formula & space group & case & functional & mean atomic volume [Å3/atom] & measured \\
\hline
RbAuC2N2 & R-3 & -0.8% biaxial strain in the (0001) plane & GGA-PBE & 27.0 & unstrained RbAuC2N2 (C2/c): volume = 22.07 Å³/atom (diffraction) \\